Simulation summary

In experiments on Ni (Fm-3m), the C12 is 147 GPa (single crystal, bulk value, ultrasonic), the C44 is 124.2 GPa (fcc), the ordered moment is 0.6 μB (for Ni, reduced to saturation at 0 K), the Poisson's ratio is 0.31 (polycrystal, 295 K), the longitudinal speed of sound is 5.63 km/s (293 K, isotropic solid) and the transverse speed of sound is 3 km/s (polycrystal, 295 K). Ni [Fm-3m] was studied in GGA-PBEsol, where its stiffness matrix element C12 equals 186.3 GPa, its stiffness matrix element C44 equals 148.9 GPa, its maximum atom-resolved spin moment equals 0.637 μB, its ν (Hill average) equals 0.297, its longitudinal acoustic velocity (polycrystalline average) equals 6.329 km/s and its polycrystalline transverse sound velocity equals 3.398 km/s.